First-principles data

Within PET-OMat-S (machine-learned potential), CoPdZn10 (space group C2/m) (remark: without LO-TO splitting) is found to have a highest optical phonon frequency at Γ of 212 cm^-1. TeO3 (space group R-3c) (-1.5% uniaxial strain along [0001]) was studied in r2SCAN (remark: without LO-TO splitting), where its highest optical phonon frequency at Γ equals 869 cm^-1. Within HSE06, CuO (space group P42/mmc) (+3% biaxial strain in the (100) plane) (remark: without LO-TO splitting) is found to have a highest optical phonon frequency at Γ of 505 cm^-1. Experimentally, unstrained CuO (monoclinic (tenorite), C2/c) has a highest zone-centre phonon of 625 cm⁻¹ (powder, 300 K, Raman spectroscopy). Within PET-OMat-S+D3(BJ) (machine-learned potential), Sr2H4SeS3 (space group Cm) (-3% uniaxial strain along [001]) (remark: without LO-TO splitting) is found to have a highest optical phonon frequency at Γ of 2615 cm^-1.